First-principles data

| Compound | Symmetry | System | Theory | Cell volume per atom [Å^3/atom] | expt. |
|---|---|---|---|---|---|
| VPSe | Immm | (001) in-plane biaxial strain of +2.25% | PBEsol | 15.3 | - |
| SrGa₂P₂ | P6₃/mmc | - | r2SCAN | 22.4 | - |
| Cd₂Hg₂STe₃ | P3m1 | (0001) in-plane biaxial strain of -1% | rev-vdW-DF2 | 33.5 | - |
| Si₃Ge₆C | R3m | -1% axial strain in the [0001] direction | PBEsol | 19.6 | - |
| Bi₂SbS₂ | C2/m | - | CHGNet 0.3.0 (machine-learned potential) | 29.6 | - |
| Hf₆NO | R3̄ | - | PBEsol | 16.9 | - |
| Rb₂Cd₂AsBi | P4mm | - | TPSSh | 33.2 | - |
| C9H5N | P-1 | - | HSE06+D3(BJ) | 11.2 | volume = 11.28 Å³/atom (120 K, diffraction) |
| B2 AgSc | - | (001) in-plane biaxial strain of +0.5% | PBEsol | 19.4 | unstrained AgSc (Pm-3m): volume = 19.86 Å³/atom (diffraction) |
| Cs₅KP₂ | P6̄m2 | - | PBEsol | 41.8 | - |
| SO2 | Cc | - | HSE06+D3 | 20.3 | SO2 (Aea2): volume = 18.45 Å³/atom (143 K, diffraction) |
| BaCa₅O₆ | C2/m | (001) in-plane biaxial strain of +1.5% | rigid-ion Morse (force field) | 14.9 | - |